First-principles data

Q: What does DFT-r2SCAN give for SrBi2ZrO6 (R-3) (on the lattice of CaBi2ZrO6)?
A: The average nearest-neighbor distance ⟨dNN⟩ is 2.174 Å and the mean distance between the strontium site and the 6 closest atoms is 2.428 Å.

Task: estimate the DFT-r2SCAN result for monoclinic MgSe₇Y₄ (No. 8).
Answer: theoretical Eg (direct) 1.527 eV

Task: estimate the DFT-HSE06 result for cubic HfLiPtTl (No. 216).
Answer: theoretical Eg (direct) 2.210 eV

Q: What does PET-MAD-S 1.6+D3(BJ) (machine-learned potential) give for tetragonal BeN₄Sn₂Zn (No. 82)?
A: The bulk modulus K is 160 GPa.

Task: estimate the DFT-r2SCAN result for rock-salt CaTe.
Answer: bulk modulus K 40 GPa
Measurements on CaTe (Fm-3m) find a bulk modulus of 41.8 GPa (high-pressure X-ray diffraction).

Task: estimate the DFT-PBEsol result for tetragonal Ir₂NbPt (No. 123).
Answer: theoretical electronic band gap 0.00 eV

Task: estimate the DFT-r2SCAN result for tetragonal ordered HgGe₀.₅Si₀.₅As₂ (No. 82) ([001] axis strained uniaxially by -1%).
Answer: volume per atom 24.7 Å³ per atom

Q: What does HISS give for TiIr5P (P4/mmm) (remark: without LO-TO splitting)?
A: The highest phonon wavenumber at q = 0 (without LO–TO splitting) is 388 1/cm.

Q: What does HSEsol give for orthorhombic ordered Ga₀.₇₅Al₀.₂₅Sb (No. 38)?
A: The theoretical electronic band gap is 1.01 eV.

Task: estimate the DFT-PBEsol result for SrMgAu5 (I-4m2) (remark: without LO-TO splitting).
Answer: highest phonon wavenumber at q = 0 (without LO–TO splitting) 284 1/cm

Q: What does r2SCAN+rVV10 give for tetragonal Cr₇V (No. 139)?
A: The electronic density of states near the Fermi level (within about 0.2 eV) is 0.533 states/eV per atom.

Task: estimate the DFT-r2SCAN result for monoclinic SbTe₅ (No. 10) (under biaxial strain of +3% in the (001) plane, other dimensions fixed) (remark: without LO-TO splitting).
Answer: highest phonon wavenumber at q = 0 (without LO–TO splitting) 144 1/cm

Q: What does DFT-PBEsol give for tetragonal PdRuSc₂ (No. 123)?
A: The volume per atom is 16.5 Å³ per atom.

Task: estimate the PET-OMat-S+D3(BJ) (machine-learned potential) result for monoclinic AsF₆NS₂ (No. 12).
Answer: frequency of the lowest Γ-point optical mode (negative values denote imaginary frequencies) 41.61 1/cm

Q: What does DFT-PBEsol give for orthorhombic B₂CdO₄ (No. 66)?
A: The volume per atom is 9.4 Å³ per atom.

Q: What does DFT (LDA) give for Nb2Ni2SiGe (Imma)?
A: The electronic density of states near the Fermi level (within about 0.4 eV) is 0.692 states/eV per atom.